DFT results

When Cr3Si (Pm-3n) is measured, the volume is 11.81 Å³/atom (diffraction). At the r²SCAN+D4 level, A15 Cr3Si shows a volume of 11 Å³/atom. Experimentally, Ag7PbP3S12 (P21/c) has a volume of 21.37 Å³/atom (293 K, diffraction). At the r²SCAN0 level, Ag7PbP3S12 in P21/c (remark: it relaxed far from the starting structure) shows a volume of 22 Å³/atom. At the r²SCAN+rVV10 level, PrPt in Pnma shows a volume of 24 Å³/atom. According to AM05, Br2 Ti1 in P-3m1, trigonal (remark: it relaxed far from the starting structure) has a volume of 36 Å³/atom. At the r²SCAN0 level, In2 Te4 Zn1 in I-4, tetragonal shows a volume of 34 Å³/atom. Measurements on Y2S3 (P21/m) find a volume of 23.57 Å³/atom (293 K, diffraction). At the HSEsol level, delta-Y2S3 shows a volume of 23 Å³/atom. As measured, Rh3 Th7 (P63mc) has a volume of 27.40 Å³/atom (diffraction). At the r²SCAN+rVV10 level, Rh3 Th7 in P63mc, hexagonal shows a volume of 27 Å³/atom. In experiments on B1 Ni1 (Cmcm), the volume is 8.02 Å³/atom (diffraction). According to BLYP, B1 Ni1 in Cmcm, orthorhombic has a volume of 8 Å³/atom. As measured, WB (I41/amd) has a volume of 10.27 Å³/atom (diffraction). At the HSE level, tetragonal WB shows a volume of 10 Å³/atom. According to PBEsol, at 300 K with vibrations, on the crystal relaxed again in that, spinel ZnGa2O4 in Fd-3m has a volume of 10 Å³/atom. As measured, Cs2 Se8 Sn3 Zn1 (P212121) has a volume of 32.44 Å³/atom (293 K, diffraction). According to r²SCANh, Cs2 Se8 Sn3 Zn1 in P212121, orthorhombic has a volume of 34 Å³/atom. Experimentally, Ba1 O8 Se1 V2 (Pnma) has a volume of 14.02 Å³/atom (296 K, diffraction). According to GGA-PBEsol, Ba1 O8 Se1 V2 in Pnma, orthorhombic has a volume of 14 Å³/atom. In the lab, MnTe2 (Pa-3) shows a volume of 27.89 Å³/atom (diffraction). According to revPBE, pyrite-type MnTe2 has a volume of 28 Å³/atom. In the lab, Na2SiO3 (Cmc21) shows a volume of 12.58 Å³/atom (diffraction). According to PET-MAD (a learned potential that was trained on r²SCAN), at its own relaxed structure and not DFT's, Na2SiO3 in Cmc21 has a volume of 13 Å³/atom. As measured, TlI (Pm-3m) has a volume of 36.99 Å³/atom (diffraction). At the optB88-vdW level, CsCl-type TlI in Pm-3m shows a volume of 38 Å³/atom. As measured, K3Mo10O30 (C2/m) has a volume of 14.08 Å³/atom (diffraction). According to AM05, K3Mo10O30 in C2/m has a volume of 15 Å³/atom. In the lab, Cl1 O3 Rb1 (R3m) shows a volume of 17.51 Å³/atom (diffraction). At the revPBE+D3 level, Cl1 O3 Rb1 in R3m, rhombohedral shows a volume of 19 Å³/atom. In the lab, Cs2 Ge3 Te8 Zn1 (P212121) shows a volume of 35.86 Å³/atom (293 K, diffraction). According to r²SCAN0, Cs2 Ge3 Te8 Zn1 in P212121, orthorhombic has a volume of 38 Å³/atom. Experimentally, LaPd3 (Pm-3m) has a volume of 18.98 Å³/atom (diffraction). At the BEEF-vdW level, AuCu3-type LaPd3 shows a volume of 20 Å³/atom. At the LAK level, gamma-Sn3N4 shows a volume of 14 Å³/atom. At the PBEsol, at 300 K with vibrations, on the crystal relaxed again in that level, Fe1 Nb1 Sb1 in F-43m, cubic shows a volume of 17 Å³/atom. Experiment gives LiCrGe2O6 (P21/c) a volume of 10.79 Å³/atom (295 K, diffraction). At the rev-vdW-DF2 level, LiCrGe2O6 pyroxene shows a volume of 11 Å³/atom. When Cl4 Cs2 Cu1 (Pnma) is measured, the volume is 32.88 Å³/atom (diffraction). At the r²SCAN+rVV10 level, Cl4 Cs2 Cu1 in Pnma, orthorhombic shows a volume of 32 Å³/atom. Experiment gives Co2Si (Pnma) a volume of 10.89 Å³/atom (diffraction). According to GGA-PBE, Co2Si in Pnma has a volume of 11 Å³/atom. In experiments on CuH (P63mc), the volume is 8.36 Å³/atom (diffraction). At the vdW-DF3-opt2 level, wurtzite CuH shows a volume of 8 Å³/atom. In experiments on TlS (I4/mcm), the volume is 25.76 Å³/atom (diffraction). According to rev-vdW-DF2, tetragonal TlS in I4/mcm, tetragonal has a volume of 26 Å³/atom. Measurements on ICl (P21/c) find a volume of 35.72 Å³/atom (diffraction). At the HSEsol level, ICl in P21/c shows a volume of 37 Å³/atom. Experimentally, CeAl2 (Fd-3m) has a volume of 21.74 Å³/atom (diffraction). According to r²SCANh, cubic Laves phase CeAl2 has a volume of 22 Å³/atom. At the RPBE level, σ-Ta2Al shows a volume of 18 Å³/atom. In experiments on B3 Na1 O5 (P21/c), the volume is 11.12 Å³/atom (diffraction). According to PBE0, B3 Na1 O5 in P21/c, monoclinic has a volume of 11 Å³/atom. Experiment gives FeWO4 (P2/c) a volume of 11.13 Å³/atom (diffraction). At the vdW-DF2 level, ferberite (FeWO4) in P2/c, monoclinic shows a volume of 12 Å³/atom. Measurements on AuCl3 (P21/c) find a volume of 26.81 Å³/atom (diffraction). According to B3LYP, AuCl3 in P21/c (remark: it relaxed far from the starting structure) has a volume of 58 Å³/atom.